DFT results

Experiment gives ZnCN2 (I-42d) a band gap of 4.32 eV (indirect gap). With GW (G0W0@r2SCAN), we obtain for zinc cyanamide in I-4m2 (start: r²SCAN) a calculated E_gap of 5.10 eV.